First-principles data

formula; space group; system; experimental value; method; remark; result
CrFeAs; P4/nmm; (001) surface, 11.7 Å thick layer; -; PBE; doubtful; workfunction 3.83 eV
Ta2NbAl9; C2/m; point defect V(Ta)⁰, 24-site supercell; -; LDA; -; "average outward displacement of the defect's nearest neighbors -0.022 angstrom; maximum displacement of a host atom from its unrelaxed position 0.133 angstrom"
ordered Mg0.5Zn0.5Te; P3m1; (11-20) surface, 8.9 Å thick layer; -; PBE0@PBE; -; ionisation energy 6.50 eV
Cd8SeS3Te4; P3m1; -; -; HSE06; doubtful: it includes the strain energy of another functional's geometry; ΔH_mix relative to Cd2STe (P3m1) and Cd2SeTe (P3m1) -0.176 meV per atom
NaCl-type LuSe; -; -; volume = 21.67 Å³/atom (diffraction); PET-OMat-S (machine-learned potential); -; V/N 22.4 Å3/atom
Ga2GeSiO7; Cm; -; -; PBEsol; -; "average high-frequency dielectric constant 3.696; static refractive index n(0) averaged over directions 1.923"
Mg2SO; I-42d; -; -; LDA; -; V/N 16.7 Å3/atom
A15 Nb3Ge; -; point defect V(Ge)⁰, 32-site supercell; -; PBE; -; electronic density of states near the Fermi level (within about 0.4 eV) 1.129 states/eV per atom